First-principles data

r2SCAN meta-GGA gives BeUO₄ [I4₁/amd] a volume of 10.9 Å³ per atom.
r²SCAN+rVV10 predicts that BaCd₂As₂ [P6₃/mmc] has a volume of 27.2 Å³ per atom.
r²SCAN+rVV10 predicts that cesium hexafluorovanadate(V) (CsVF₆) [R3̄] has a volume of 16.1 Å³ per atom.
r²SCAN+rVV10 gives Cs₂ZnGeS₄ [C2] a volume of 30.0 Å³ per atom.
r2SCAN meta-GGA gives Nd₂TiO₂Se₃ [Cmcm] a volume of 21.3 Å³ per atom.
r²SCAN+rVV10 predicts that SrPdP [P63/mmc] has a volume of 21.8 Å³ per atom.
r²SCAN+rVV10 predicts that demicheleite-(Br) (bismuth sulfobromide) has a volume of 27.4 Å³ per atom. Experimentally, it has a volume of 26.00 Å³/atom (diffraction).
HSE06 hybrid DFT gives ZnAlSbSe [Pmm2] a volume of 26.2 Å³ per atom.
r2SCAN meta-GGA predicts that YbNiH₃ [Pm3̄m] has a volume of 8.5 Å³ per atom.
r²SCAN+rVV10 gives AuBr₂F [C2/m] a volume of 28.9 Å³ per atom.
r2SCAN meta-GGA predicts that Y₂TcH₆ [Fm3̄m] has a volume of 10.0 Å³ per atom.
r2SCAN meta-GGA gives KNa₂Cu₃As₂ [R3̄m] a volume of 20.6 Å³ per atom.
HSE06 hybrid DFT predicts that BiHg₂BeF₇ [Cc] has a volume of 17.1 Å³ per atom.
r2SCAN meta-GGA gives Li5NdB16O28 [P1] a volume of 9.7 Å³ per atom.
r²SCAN+D4 gives Sb₂PoSe₂ [R3̄m] a volume of 29.9 Å³ per atom.
r2SCAN meta-GGA gives Pd₃TlH [Pm3̄m] a volume of 13.7 Å³ per atom.
r2SCAN meta-GGA predicts that Sr₂PdO₃ [Immm] has a volume of 15.1 Å³ per atom. Experiment gives Sr2PdO3 (Immm) a volume of 15.05 Å³/atom (diffraction).
r2SCAN meta-GGA predicts that CaThTcH₆ [F4̄3m] has a volume of 10.8 Å³ per atom.
r2SCAN meta-GGA predicts that PtCuSb [F4̄3m] has a volume of 18.9 Å³ per atom.
r2SCAN meta-GGA gives CaPaPt₄ [I4mm] a volume of 19.4 Å³ per atom.
r²SCAN+rVV10 gives Li₃PCl₆ [R3] a volume of 26.6 Å³ per atom.
r²SCAN+rVV10 predicts that thallium indium disulfide-II [R3̄m] has a volume of 23.8 Å³ per atom. Measurements on it find a volume of 23.39 Å³/atom (diffraction).
r²SCAN+rVV10 gives NaSn2Bi2 [R-3m] a volume of 31.7 Å³ per atom.
r2SCAN meta-GGA gives 1T-titanium diselenide a volume of 23.1 Å³ per atom. Experiment gives it a volume of 21.60 Å³/atom (diffraction).
rev-vdW-DF2 gives CaSb2Te4 [R-3m] a volume of 33.0 Å³ per atom.
HSE06 hybrid DFT predicts that Li₄CaSeS₂ [R3̄m] has a volume of 18.1 Å³ per atom.
DFT (PBEsol) predicts that Th₂Sb₂AsSe [P4mm] has a volume of 25.7 Å³ per atom.
DFT (PBE) gives TlAgTe₂ [R3̄m] a volume of 29.1 Å³ per atom. As measured, TlAgTe2 (I-4m2) has a volume of 29.23 Å³/atom (diffraction).
r²SCAN+rVV10 gives LaAuSb₂ [P4/nmm] a volume of 26.8 Å³ per atom. When LaAuSb2 (P4/nmm) is measured, the volume is 25.66 Å³/atom (diffraction).
r²SCAN+rVV10 gives CsW₄S₈ [P1̄] a volume of 24.5 Å³ per atom.
DFT (PBE) gives NaCuAs [P63/mmc] a volume of 21.0 Å³ per atom.
r2SCAN meta-GGA gives cubic platinum dibismuthide a volume of 25.9 Å³ per atom. Measurements on it find a volume of 25.09 Å³/atom (diffraction).